First-principles data

[Boltzmann equation in r2SCAN] SmAl3B4O12 [R32], temperature: 300: mean lattice thermal conductivity in r2SCAN at 300 K = 10.2 W/(m K), lattice thermal conductivity in its worst direction at 300 K by the Boltzmann equation in r2SCAN = 9.83 W/(m K), ratio of the best direction's lattice thermal conductivity to the worst's at 300 K by the Boltzmann equation in r2SCAN = 1.06, mean width of the phonons, as a share of their frequency, at 300 K by the Boltzmann equation in r2SCAN = 1.0 %, share of the lattice thermal conductivity that is tunnelling between modes at 300 K by the Boltzmann equation in r2SCAN = 6 %
[r2SCAN, from the Fermi surface] In6CdCs [R-3m]: mean plasma frequency = 2.38 eV
[r²SCAN] Sn4BaLi4Te7 [P-3m1], gap: HSE06, wavelength: 589, thickness: 30: theoretical Kane energy of the transition across the least direct gap = 0.44 eV
[r²SCAN] Mo3Zr [Pm-3n]: net moment = 0.0 μB/atom
[r2SCAN+rVV10] YBr3(ClO2)2 [C2/m]: volume = 24 Å³/atom
[r²SCAN] AuPdLi2 [I-4m2]: net moment = 0.0 μB/atom
[r2SCAN+rVV10] LiSrP [Pnma]: Fröhlich coupling α of the electrons = 1.25, binding of the electrons' large polaron = 44.8 meV, Fröhlich coupling α of the holes = 1.19, binding of the holes' large polaron = 42.8 meV, mean energy of the longitudinal polar phonons = 35 meV, static permittivity behind the polarons = 17.2
[r2SCAN+rVV10] low cristobalite (SiO2) (remark: without LO-TO splitting): top optical phonon = 1181 cm-1; vs observed: highest zone-centre phonon 1196 cm⁻¹ (powder, infrared spectroscopy)
[crystal optics for second-harmonic generation (r2SCAN+rVV10's bands, shifted to HSE06's gap)] GaSrCl3 [R3c], wavelength: 1550: walk-off of the best phase-matched direction at 1550 nm = 0.5 degrees, birefringence at 1550 nm = 0.022, shortest phase-matched harmonic = 722 nm
[rev-vdW-DF2] NaAcTi2O6 [Amm2]: volume = 12 Å³/atom
[r²SCAN] Bi2AgNaS4 [C2]: density = 5.97 g/cm³, energy above competing phases = 5 meV/atom, cohesive energy = 3.12 eV/atom
[r2SCAN+rVV10] TlC2N3 [Imm2]: density = 4.34 g/cm³, energy above competing phases = 291 meV/atom, cohesive energy = 5.09 eV/atom